With SevenNet-0 (machine-learned potential), we obtain for VBiPb2O6 (Amm2) (remark: without LO-TO splitting) a highest zone-center phonon frequency of 801 cm-1.
Calculations on Zn2SeTe (R-3m) with GGA-PBEsol (remark: without LO-TO splitting) yield a highest zone-center phonon frequency of 187 cm-1.
With GGA-PBEsol, we obtain for KF (Fm-3m) (+0.5% [111] uniaxial strain) (remark: without LO-TO splitting) a highest zone-center phonon frequency of 183 cm-1. Measurements on unstrained KF (Fm-3m) find a highest zone-centre phonon of 185.8 cm⁻¹.
With GGA-PBE, we obtain for MoSi2-type AlCr2 (-1% [110] uniaxial strain) (remark: without LO-TO splitting) a highest zone-center phonon frequency of 384 cm-1.
Calculations on CuLi2Sb (F-43m) with r²SCAN (remark: without LO-TO splitting) yield a highest zone-center phonon frequency of 360 cm-1.
With PET-OMat-S (machine-learned potential), we obtain for HgZn3S2Se2 (Cm) (remark: without LO-TO splitting) a highest zone-center phonon frequency of 271 cm-1.
With r²SCAN, we obtain for wurtzite CdS (P6_3mc) (remark: without LO-TO splitting) a highest zone-center phonon frequency of 297 cm-1. In the lab, CdS (F-43m) shows a highest zone-centre phonon of 246 cm⁻¹ (film, 4.1 nm, 100 K, in situ resonant Raman).
With MACE-MPA-0 (machine-learned potential), we obtain for ZnAl2O4 (Fd-3m) (on the lattice of CdAl2O4) (remark: without LO-TO splitting) a highest zone-center phonon frequency of 640 cm-1. In the lab, unstrained ZnAl2O4 (Fd-3m) shows a highest zone-centre phonon of 758 cm⁻¹ (single crystal, Raman).
With r²SCAN, we obtain for Zn2Ta (Fd-3m) (same cell size and shape as MgZn2) (remark: without LO-TO splitting) a highest zone-center phonon frequency of 286 cm-1.
Calculations on ordered In0.5Ga0.5P (P3m1) ((0001) in-plane biaxial strain of -3%) with r²SCAN (remark: without LO-TO splitting) yield a highest zone-center phonon frequency of 386 cm-1. In the lab, unstrained In0.5Ga0.5P (alloy, F-43m) shows a highest zone-centre phonon of 372 cm⁻¹ (infrared transmission).
Calculations on AlScY2O6 (P-6m2) with SevenNet-0 (machine-learned potential) (remark: without LO-TO splitting) yield a highest zone-center phonon frequency of 815 cm-1.
With MACE-MPA-0 (machine-learned potential), we obtain for Ga2Fe3Mo3 (R-3m) (remark: without LO-TO splitting) a highest zone-center phonon frequency of 224 cm-1.
With MACE-MPA-0 (machine-learned potential), we obtain for Zr2SrBaO6 (I-42m) (remark: without LO-TO splitting) a highest zone-center phonon frequency of 745 cm-1.
With r²SCAN, we obtain for FeTaSb (F-43m) (same cell size and shape as VFeSb) (remark: without LO-TO splitting) a highest zone-center phonon frequency of 317 cm-1.
Calculations on FeMn2AuO4 (Pmmm) with MACE-MPA-0 (machine-learned potential) (remark: without LO-TO splitting) yield a highest zone-center phonon frequency of 532 cm-1.
Calculations on ordered Mg0.25Zn0.75S (P3m1) ((0001)-plane biaxial strain: +1.5%, cell clamped out of plane) with r2SCAN+D3(BJ) (remark: without LO-TO splitting) yield a highest zone-center phonon frequency of 388 cm-1.